Relaxed structures from a DFT study of interstitial H in BAs (F-43m)

They can include metastable forms and reference structures, such as a clean host or a free molecule. Learned potentials proposed many of the starting structures, and made any amorphous part.

A periodic cell (As27B27H, charge +1), relaxed in r2SCAN with forces of up to 0.24 eV/Å left:
55
Lattice="-7.1767 0 7.1767 0 7.1767 7.1767 -7.1767 7.1767 0" pbc="T T T"
B -2.394 2.38 0.032
B -0.123 0.079 0.098
B -4.786 2.377 2.412
B -7.167 4.769 2.414
B -2.418 4.778 2.412
B -9.569 7.175 2.406
B -4.798 7.167 2.421
B -0.052 2.423 2.456
As -3.604 3.579 3.605
As -5.988 5.971 3.608
As -8.394 8.366 3.622
B -7.171 2.384 4.797
B -9.565 4.768 4.798
B -4.794 4.775 4.808
B -0.065 4.755 4.788
B -7.186 7.168 4.806
B -2.402 7.164 4.807
B -9.601 9.555 4.813
B -4.789 9.551 4.807
As -5.992 3.584 5.994
As -8.382 5.971 5.992
As -3.598 5.972 5.994
As -10.788 8.351 6.003
As -5.988 8.36 5.994
As -8.4 10.74 6.003
H -13.274 7.047 6.997
B -7.187 4.778 7.195
B -9.579 7.164 7.193
B -4.792 7.166 7.194
B -11.979 9.57 7.201
B -7.185 9.553 7.193
B -4.764 11.909 7.202
B -9.578 11.955 7.191
As -8.389 3.596 8.389
As -10.781 5.978 8.38
As -5.989 5.972 8.381
As -8.382 8.361 8.382
As -3.595 8.359 8.383
As -5.987 10.742 8.386
As -10.768 10.758 8.385
As -8.383 13.126 8.406
As -13.164 8.449 8.476
B -7.187 7.163 9.581
B -9.575 9.556 9.584
B -11.967 11.956 9.579
As -8.396 5.979 10.766
As -10.767 8.363 10.779
As -5.99 8.358 10.767
As -8.373 10.749 10.77
As -13.153 10.761 10.784
As -10.748 13.137 10.753
B -11.945 14.335 11.937
As -13.054 12.997 13.035
As -8.387 8.385 13.15
As -10.748 10.732 13.161
